Simulation summary

formula; space group; case; expt.; theory; remark; result
rock-salt LiBr; Fm-3m; -; -; DFT (PBEsol); -; electron effective mass 0.34 m_0
Hf1 O8 Ti2 V1; Cmm2; (100) in-plane biaxial strain of +1%; -; HSEsol; -; total magnetic moment per atom 0.08 μB/atom
Ge4 S1 Se1 Te2; Pm; -; -; DFT (PBEsol); -; volume 23.8 A^3/atom
Fe2 Mn1; Cmmm; +1.5% biaxial strain parallel to (001), zero out-of-plane strain; -; DFT (PBE); -; "D(E) averaged from about 0.2 eV below to about 0.2 eV above EF 1.132 states/eV per atom; electron spin polarization in an energy window around EF 50.20 %; maximum local spin moment 2.324 Bohr magnetons; strain energy Es 7.470 meV per atom; average in-plane stress (tensile positive) 6.888 GPa"
Co1 Sb6 Te2; P-62m; -; -; DFT-LDA; -; volume 25.1 A^3/atom
As1 Ga3 Sb2; I-4m2; +2.4% axial strain in the [001] direction; -; MACE-MPA-0+D3(BJ) (machine-learned potential); -; "strain energy Es 2.108 meV per atom; uniaxial tensile stress (negative in compression) 1.093 GPa"
Al2 S1 Se1; R3m; -; -; SevenNet-l3i5+D3(BJ) (machine-learned potential); -; enthalpy of formation -0.78 eV/atom
chalcopyrite CdSiP2; -; -; hole mass = 0.7 m_e (chalcopyrite); r2SCAN meta-GGA; -; direction-averaged hole mass mh (harmonic mean) 0.288 m_0
Al1 As8 In7; Pmm2; (001) in-plane biaxial strain of +3%; -; HSE06 hybrid DFT; -; computed band gap 0.33 eV
Cu1 Ga1 O6 Sn2; R3; -; -; SevenNet-0 (machine-learned potential); -; lowest ω_opt(Γ) (< 0 if imaginary) 93.56 1/cm
SiO2; I41/amd; -; -; SevenNet-0+D3(BJ) (machine-learned potential); -; lowest ω_opt(Γ) (< 0 if imaginary) 306.0 1/cm
θ-CuGa2; -; (001) in-plane biaxial strain of -2.25%; unstrained CuGa2 (P4/mmm): volume = 15.59 Å³/atom (diffraction); DFT (PBE); -; volume 15.6 A^3/atom
HfGeO4; I-4m2; -; HfGeO4 (I41/a): bulk modulus = 242 GPa (high-pressure angle-dispersive powder X-ray diffraction); DFT (PBE); -; bulk modulus B 172 GPa
P1 Pt1 Si1 Ti1; P4/nmm; -; -; MACE-MPA-0 (machine-learned potential); -; volume 15.0 A^3/atom
Ti; Im-3m; -; volume = 17.68 Å³/atom (298 K, diffraction); vdW-DF-cx; -; volume 16.7 A^3/atom
Cd3ZnS4; P3m1; -; -; Stillinger-Weber (force field); without LO-TO splitting; highest optical phonon frequency at Γ 442 1/cm
Au1 Pb2 Sn2; Ccc2; -; -; MACE-MPA-0 (machine-learned potential); -; lowest ω_opt(Γ) (< 0 if imaginary) 14.73 1/cm
Ge3 Pb1; P3m1; -; -; revPBE+D3(BJ); -; enthalpy of formation 0.24 eV/atom
Ba1 Hf2 O6 Pb1; P4/mmm; pressurized to 5 GPa; -; r²SCAN+rVV10; -; computed lowest direct band-gap energy E_dir 4.180 eV
Cd1 Te2 Zn1; P-4m2; -; -; MACE-MPA-0 (machine-learned potential); without LO-TO splitting; highest optical phonon frequency at Γ 152 1/cm
Hf3 Se8 Zr1; Pmm2; -; -; DFT (PBE); doubtful: the gap is so narrow that the bands may be inverted; electron effective mass 0.47 m_0
LiCuO2; C2/m; at 5 GPa; -; optB88-vdW; without LO-TO splitting; highest optical phonon frequency at Γ 625 1/cm
Al5 As6 Ga2 In1 N2; Pm; -; -; SCAN; -; computed band gap 0.00 eV
Cr2 O4 Zn1; I4_1/amd; -; Cr2 O4 Zn1 (cubic normal spinel, Fd-3m): highest zone-centre phonon = 684 cm⁻¹ (powder, 300 K, Raman); rigid-ion Morse (force field); "doubtful; without LO-TO splitting"; highest optical phonon frequency at Γ 846 1/cm
C1 Ni1 O3; R-3c; (0001) in-plane biaxial strain of +1%; -; r2SCAN meta-GGA; -; ε⊥ (normal to the (0001) plane) -0.955 %
Ga4TeSe2S; P3m1; -; -; PBE+D3(BJ); without LO-TO splitting; highest optical phonon frequency at Γ 317 1/cm
In3Ga2As5; I-4m2; -; -; DFT (PBE); -; "unit-cell parameter a 4.251 Å; lattice constant c 30.14 Å; density ρ 5.237 g/cm^3; mean nearest-neighbour distance 2.592 Å; shortest center-to-vertex distance in the Ga coordination polyhedron 2.529 Å; maximum first-shell Ga–neighbour separation r_max 2.535 Å"
Al3AsSb2; I-4m2; -; -; PBE+D3; -; "C13 41.95 GPa; C33 87.18 GPa; C44 42.22 GPa; Poisson's ratio (Hill) 0.257; estimated Vickers hardness (empirical correlation) 5.017 GPa; longitudinal sound speed in the polycrystalline material 5.025 km s⁻¹"
Ba3 O9 Ti2 Zr1; Pmm2; -; -; PET-OMAD-S (machine-learned potential); -; volume 13.4 A^3/atom
rhombohedral AgBiSe2; R-3m; -; volume = 24.77 Å³/atom (diffraction); DFT-LDA; -; volume 23.3 A^3/atom
In2GaAl2P5; R3m; -; -; PBEsol+D3; doubtful: it includes the strain energy of another functional's geometry; enthalpy of formation -0.36 eV/atom
Al1 Ga1 O3; Cm; (001) in-plane biaxial strain of +1%; -; PET-OMAD-S+D3(BJ) (machine-learned potential); -; "strain energy Es 2.205 meV per atom; average in-plane stress (tensile positive) 3.539 GPa"